| Crystal | Symmetry | Case | Method | Remark | Result | measured |
|---|---|---|---|---|---|---|
| Ga6PAs5 | C2 | neutral As vacancy (site 3 of 3), 36-atom cell | r²SCAN+D3(BJ) | - | theoretical maximum gap around the Fermi energy 0.492 eV; theoretical energy separation between the highest filled and lowest empty states 0.000 eV | - |
| CdI2-type stannic selenide | - | - | HSE | - | theoretical maximum gap around the Fermi energy 1.305 eV; theoretical energy separation between the highest filled and lowest empty states 1.305 eV | band gap 0.97 eV (trigonal) |
| Ba2LaRuO6 | R-3 | C substituting for O, 1 in 18 | HSE | not the ground state | theoretical maximum gap around the Fermi energy 2.065 eV; theoretical energy separation between the highest filled and lowest empty states 2.065 eV; total spin moment ms of the cell 7 Bohr magnetons; highest spin magnetic moment among all atomic sites 1.882 Bohr magnetons | - |
| Mg2CdZn2O5 | C2 | - | HSE | - | theoretical maximum gap around the Fermi energy 2.910 eV; theoretical energy separation between the highest filled and lowest empty states 2.910 eV | - |
| orthorhombic Cs3Ag2Cl3Br2 | #69 | Se on the Cl site (Se_Cl) (next to 6 Cs), sublattice concentration 1/9 | LDA | doubtful | theoretical maximum gap around the Fermi energy 1.544 eV; theoretical energy separation between the highest filled and lowest empty states 0.000 eV | - |
| rhombohedral AcFePb2O6 | #146 | Bi on the Pb site (Bi_Pb) (site 2 of 2), sublattice concentration 1/6 | HSE | doubtful: the moment doesn't fit the electron count, so bands are partly filled on this k-mesh | theoretical maximum gap around the Fermi energy 0.969 eV; theoretical energy separation between the highest filled and lowest empty states 0.000 eV; total spin moment ms of the cell 10.5 Bohr magnetons; highest spin magnetic moment among all atomic sites 4.174 Bohr magnetons | - |
| cubic Sc4C3 | #220 | - | HSEsol | - | theoretical maximum gap around the Fermi energy 0.936 eV; theoretical energy separation between the highest filled and lowest empty states 0.936 eV | - |
| wolframite-type zinc tungsten oxide | - | Ir on the Zn site (Ir_Zn), sublattice concentration 1/4 | HSE | doubtful | theoretical maximum gap around the Fermi energy 2.043 eV; total spin moment ms of the cell 0.250 Bohr magnetons; highest spin magnetic moment among all atomic sites 0.100 Bohr magnetons | - |
| monoclinic InGaAlN3 | #9 | Si on the N site (Si_N) (next to 1 Al, 2 Ga and 1 In), 4.17% Si doping | CAM-B3LYP | - | theoretical maximum gap around the Fermi energy 3.546 eV; theoretical energy separation between the highest filled and lowest empty states 3.546 eV; total spin moment ms of the cell 1 Bohr magnetons; highest spin magnetic moment among all atomic sites 0.270 Bohr magnetons | - |
| monoclinic Na2GeS3 | #14 | Te on the S site (Te_S) (5-fold site), sublattice concentration 1/12 | HSE | - | theoretical maximum gap around the Fermi energy 3.209 eV; theoretical energy separation between the highest filled and lowest empty states 3.209 eV | - |
| thortveitite-type In2Ge2O7 | C2/m | Ta substituting for In, 25% Ta | HSE12 | - | theoretical maximum gap around the Fermi energy 3.296 eV; theoretical energy separation between the highest filled and lowest empty states 1.212 eV | undoped In2Ge2O7 (C2/m): band gap 4.43 eV |
| SrMoO4 | P21/c | - | AM05 | - | theoretical maximum gap around the Fermi energy 4.373 eV; theoretical energy separation between the highest filled and lowest empty states 4.373 eV | - |
| mullite-type Bi2Al4O9 | - | Cd on the Al site (Cd_Al) (6-fold site), sublattice concentration 1/8 | r²SCAN | doubtful: the cells may be in different spin or electronic states, so their differences needn't come from the stated change | theoretical maximum gap around the Fermi energy 2.796 eV | - |
| Rb2CrF5 | P4/mmm | Se substituting for F (2-fold site), 1 in 20 | HSE | - | theoretical maximum gap around the Fermi energy 2.067 eV; theoretical energy separation between the highest filled and lowest empty states 1.934 eV; total spin moment ms of the cell 1 Bohr magnetons; highest spin magnetic moment among all atomic sites 2.552 Bohr magnetons | - |
| SrSnS2 | Pmn21 | neutral Sn vacancy, 32-atom cell | HSE | - | theoretical maximum gap around the Fermi energy 0.734 eV; theoretical energy separation between the highest filled and lowest empty states 0.734 eV | - |
| trirutile magnesium ditantalate | - | Te on the Ta site (Te_Ta), sublattice concentration 1/8 | HSE | doubtful: the run may have ended in a false, metastable or unconverged electronic or spin state | theoretical maximum gap around the Fermi energy 2.265 eV; theoretical energy separation between the highest filled and lowest empty states 0.000 eV; total spin moment ms of the cell 0.000 Bohr magnetons; highest spin magnetic moment among all atomic sites 0.000 Bohr magnetons | undoped MgTa2O6 (P42/mnm): band gap 4.28 eV (absorption edge in optical transmission) |
| Sr4CaO5 | I4/m | - | DD-PBE0 | - | theoretical maximum gap around the Fermi energy 5.887 eV; theoretical energy separation between the highest filled and lowest empty states 5.887 eV | - |
| rhombohedral Ba2BiTaO6 | - | Te on the Bi site (Te_Bi), sublattice concentration 1/4 | r²SCAN | - | theoretical maximum gap around the Fermi energy 1.070 eV; theoretical energy separation between the highest filled and lowest empty states 0.995 eV | Ba2BiTaO6 (R-3): band gap 3.2 eV (film, 40 nm, optical absorption) |
| monoclinic ZrS3 (zirconium trisulphide) | #11 | - | r²SCAN+D3(BJ) | - | theoretical maximum gap around the Fermi energy 1.451 eV; theoretical energy separation between the highest filled and lowest empty states 1.451 eV | optical gap 2.17 eV (monoclinic, single crystal, optical transmission) |
| rhombohedral ordered Cd0.25Hg0.75Se0.75Te0.25 | #160 | neutral Se-site vacancy (V_Se), simulation box of 32 atoms | HSE | - | theoretical maximum gap around the Fermi energy 1.036 eV; theoretical energy separation between the highest filled and lowest empty states 1.036 eV | - |
| monoclinic Y2SiMoO8 | #5 | - | GGA-PBEsol | doubtful: it relaxed to a cell whose proportions differ from the given one's by over 8% | theoretical maximum gap around the Fermi energy 2.360 eV; theoretical energy separation between the highest filled and lowest empty states 2.360 eV | - |
| lacroixite (NaAlPO4F) | - | neutral F-site vacancy (V_F), simulation box of 48 atoms | GGA-PBEsol | - | theoretical maximum gap around the Fermi energy 2.644 eV; theoretical energy separation between the highest filled and lowest empty states 1.217 eV | - |
| wurtzite-stannite Cu2HgSiS4 | - | Te on the Si site (Te_Si), sublattice concentration 1/4 | HSE | - | theoretical maximum gap around the Fermi energy 1.518 eV; theoretical energy separation between the highest filled and lowest empty states 1.518 eV | - |
| cryolite-type trisodium hexafluoroferrate | - | neutral F-site vacancy (V_F) (site 1 of 3), simulation box of 40 atoms | HISS | doubtful | theoretical maximum gap around the Fermi energy 1.613 eV | - |
| orthorhombic Al4CO4 (aluminium tetraoxycarbide) | #36 | Br on the O site (Br_O) (site 2 of 3), sublattice concentration 1/16 | r²SCAN | - | theoretical maximum gap around the Fermi energy 0.898 eV; theoretical energy separation between the highest filled and lowest empty states 0.546 eV | - |
| monoclinic Cs5F4Cl | #12 | - | HSE | - | theoretical maximum gap around the Fermi energy 6.615 eV; theoretical energy separation between the highest filled and lowest empty states 6.615 eV | - |
| monoclinic ordered In0.125Ga0.5Al0.375N | #8 | B on the Al site (B_Al) (site 3 of 3), sublattice concentration 1/9 | GGA-PBEsol | - | theoretical maximum gap around the Fermi energy 1.863 eV; theoretical energy separation between the highest filled and lowest empty states 1.863 eV | - |
| chalcopyrite CuBSe2 | I-42d | - | r²SCAN+rVV10 | - | theoretical maximum gap around the Fermi energy 1.681 eV; theoretical energy separation between the highest filled and lowest empty states 1.681 eV | - |
| triclinic AgZn3GaS5 | #1 | Tl on the Zn site (Tl_Zn) (site 4 of 6), sublattice concentration 1/12 | HSE | - | theoretical maximum gap around the Fermi energy 1.031 eV; theoretical energy separation between the highest filled and lowest empty states 0.660 eV; total spin moment ms of the cell 1 Bohr magnetons; highest spin magnetic moment among all atomic sites 0.218 Bohr magnetons | - |
| trigonal RaAs2O6 | #162 | neutral As-site vacancy (V_As), simulation box of 27 atoms | PBEsol+SOC | - | theoretical maximum gap around the Fermi energy 2.506 eV; theoretical energy separation between the highest filled and lowest empty states 0.208 eV | - |
| tetragonal SrMg2H6 | #123 | - | HSE | - | theoretical maximum gap around the Fermi energy 3.740 eV; theoretical energy separation between the highest filled and lowest empty states 3.740 eV | - |
| orthorhombic BiPO4 (bismuth orthophosphate) | #63 | - | AK13 | - | theoretical maximum gap around the Fermi energy 5.095 eV; theoretical energy separation between the highest filled and lowest empty states 5.095 eV | BiPO4 (P21/c): band gap 3.87 eV (powder, diffuse reflectance) |